Computed values

Mn2Ga5 (space group P4/mbm) / DFT-PBEsol / density of states within about 0.4 eV of the Fermi level 0.450 states/eV per atom / spin polarisation near the Fermi level -21.48 % / largest spin moment on one atom 2.153 μB [measured: ordered moment = 1.777 μB (for Mn, neutron diffraction)]
LaZn₂GaAl, (100) film, ~10 Å slab cut parallel to {100} of the tetragonal parent structure, with Sn occupying the outermost Al sites / hybrid DFT (HSE06) / work function 3.94 eV
HfFeNiSi₂ (space group No. 119) / PET-OMat-S (machine-learned potential) / volume 13.5 Å³ per atom
Ti4Nb3Pt2 (space group P-3m1) / DFT (r2SCAN) / density of states within about 0.2 eV of the Fermi level 0.573 states/eV per atom
SiSSe (space group No. 14), sheet, thickness 1 layer / HSE06+D3 / electron affinity 2.92 eV
KTlS₃ (space group No. 9), Se on the S site (next to 2 S), 1 of 24 replaced / DFT-PBEsol / computed widest gap near the Fermi level 0.704 eV / computed gap between filled and empty levels 0.704 eV
Y₈SbB₁₈ (space group No. 15), distant dopant pair / hybrid DFT (HSE06) (remark: doubtful: it includes the strain energy of another functional's geometry) / interaction energy of the pair (negative for attraction) 0.303 eV
Au6CuIn2 (space group P42/mnm), (001) surface, 6.0 Å film / PET-OMat-S (machine-learned potential) / surface energy 0.80 J/m²